Measurements on FePb2TaO6 (alloy, R3m) find an ordered moment of 3.08 μB (for Fe, 10 K, neutron powder diffraction). Calculations on FePb2TaO6 in I4/m with r2SCAN meta-GGA (remark: not the ground state) yield a max. atomic spin moment ms of 4.088 μ_B. Calculations on U3O8 in P-31m (+3.6% shear strain between [1-100] and [11-20]) with GGA-PBEsol yield a max. atomic spin moment ms of 0.751 μ_B, an E_strain of 3.967 meV/atom and a tangential stress of 2.669 GPa. In experiments on unstrained FeCr2S4 (Fd-3m), the ordered moment is 4.2 μB (powder, for Fe, neutron diffraction). Calculations on iron chromium sulfide in Fd-3m (under uniaxial strain of +1% in the [001] direction) with HSE06 hybrid DFT yield a max. atomic spin moment ms of 3.384 μ_B. With r²SCAN0, we obtain for C6H16CoN10O8 in P-1 (+1.2% biaxial strain in the (001) plane) a max. atomic spin moment ms of 2.795 μ_B. With OFR2, we obtain for Mg4ZrTaFe2Rh8 in I4/mmm a max. atomic spin moment ms of 3.297 μ_B. Calculations on Cs3RbIr2Cl2Br10 in Pmm2 (under 4 GPa) with HSE12 yield a max. atomic spin moment ms of 0.754 μ_B. With HSE06 hybrid DFT, we obtain for CrAsSiO in Pmmn (90° spiral spin structure) a max. atomic spin moment ms of 3.556 μ_B. Calculations on Cs2NaMnH6 in P-3m1 (+1.5% biaxial strain in the (0001) plane) with mBJ yield a max. atomic spin moment ms of 1.839 μ_B. Experiment gives MnGa2Se4 (I-4) an ordered moment of 4.8 μB (for Mn, neutron powder diffraction at 4.2 and 3 K). Calculations on manganese gallium selenide in I-4 with r2SCAN meta-GGA yield a max. atomic spin moment ms of 4.383 μ_B and a median energy of optical excitations of 5.425 eV. Calculations on SrCa2CuSi2O8 in P-3m1 with HSE06 hybrid DFT yield a max. atomic spin moment ms of 0.820 μ_B. Calculations on C12H11Cl3CoN6 in P-1 with r²SCAN+rVV10 yield a max. atomic spin moment ms of 2.469 μ_B. Calculations on MoSnSe4 in Imm2 (constrained to the ZrSnSe4 lattice) with HSE06 hybrid DFT yield a max. atomic spin moment ms of 1.937 μ_B. With r2SCAN meta-GGA, we obtain for CuSnF6 in I4/m a max. atomic spin moment ms of 0.823 μ_B. With HSE12s, we obtain for Mn3As in P6_322 (remark: not the ground state) a max. atomic spin moment ms of 3.986 μ_B. Calculations on CoCrRhSe4 in Cm (120° spiral spin structure) with DFT-LDA yield a max. atomic spin moment ms of 2.382 μ_B and a total energy with respect to the solution started from parallel spins of 1.837 meV per Cr atom. With GGA-PBEsol, we obtain for Lu2CoCuO6 in R-3 a max. atomic spin moment ms of 0.729 μ_B.